1T-TaS2 [P-3m1], sheet, 1 layer / PBE / E$_{vac}$ − E$_F$ 5.1 eV; vs observed: TaS2 (P-3m1): work function 5.2 eV
orthorhombic FeCo [Cmmm], (010) facet, 4.0 Å thick film / PBE / E$_{vac}$ − E$_F$ 4.8 eV
cubic Cu$_3$Pt [Pm$\bar{3}$m], (111) facet, 6.5 Å thick film / PBE / E$_{vac}$ − E$_F$ 5.1 eV
Co3Ni [P4/mmm], (110) surface, 3.4 Å film / PBEsol / E$_{vac}$ − E$_F$ 4.8 eV
δ-Al$_3$Ni$_2$, (10$\bar{1}$0) facet, 10.5 Å thick film / LDA / E$_{vac}$ − E$_F$ 4.6 eV
tetragonal In$_4$AgNi [I422], (100) facet, 10.2 Å thick film / PBE / E$_{vac}$ − E$_F$ 3.8 eV
orthorhombic RhGe [Pnma], (001) facet, 12.9 Å thick film / PBEsol / E$_{vac}$ − E$_F$ 4.6 eV
RuGe$_2$, (111)-cut slab, ~14 Å thick / PBEsol / E$_{vac}$ − E$_F$ 4.7 eV
ZnTi4As4Se [I4/mmm], (001) surface, 5.1 Å film / rev-vdW-DF2 / E$_{vac}$ − E$_F$ 4.3 eV
IrO2 [P42/mnm], (100) surface, 4.5 Å film / PBE / E$_{vac}$ − E$_F$ 6.0 eV
orthorhombic NiPtGe$_2$ [Pmn2$_1$], (100) facet, 5.4 Å thick film / PBE / E$_{vac}$ − E$_F$ 4.6 eV
tetragonal Pd$_2$SrAs$_2$ [P4/nmm], (100) facet, 6.7 Å thick film / WC / E$_{vac}$ − E$_F$ 3.9 eV